Simulation summary

formula	space group	case	functional	remark	highest-frequency Γ mode without LO–TO splitting [cm-1]	experiment
intermetallic Co7Al	Fm-3m	-0.75% uniaxial deformation along [001]	PET-OMat-S (machine-learned potential)	without LO-TO splitting	366	-
Ca2HfZrSbP3	Pm	+1% biaxial strain in the (001) plane, other dimensions held	DFT (r2SCAN)	without LO-TO splitting	307	-
ZnCd3S2Te2	P3m1	-	DFT (PBEsol)	without LO-TO splitting	303	-
HfZrCo2As2 (hafnium zirconium cobalt arsenide)	P-4m2	same cell size and shape as HfZrIr2As2	hybrid DFT (HSE06)	without LO-TO splitting	213	-
PtCs2Cl2Br2	Pmm2	(001) plane strained biaxially by -3%	DFT (PBEsol)	without LO-TO splitting	314	-
HfTi2N2 (hafnium titanium nitride)	Immm	at 7.5 gigapascals	hybrid DFT (HSE06)	without LO-TO splitting	663	-
chalcopyrite copper indium disulfide	-	(100) plane strained biaxially by -3%	PET-MAD-S 1.6 (machine-learned potential)	without LO-TO splitting	325	unstrained CuInS2 (I-42d): highest zone-centre phonon = 328 cm⁻¹ (infrared spectroscopy)
Mg3CdSe2STe	Cm	-	DFT (r2SCAN)	without LO-TO splitting	306	-